First-principles data

BiIn₄Sb₃ [P4̄3m, #215]; AM05; theoretical band gap: 0.00 eV
Pd₃S₃Se₂Te [Cm, #8], on the lattice of Pt3TeS3Se2; HSE06+D3(BJ); theoretical band gap: 0.00 eV
Br₃Fr₂I₂Li₃ [C2/m, #12]; DD-RSH-CAM; theoretical band gap: 6.69 eV
BaCu₂GeS₄ [P3₁21, #152]; revPBE0; theoretical band gap: 3.22 eV; vs measured: band gap = 2.47 eV (powder)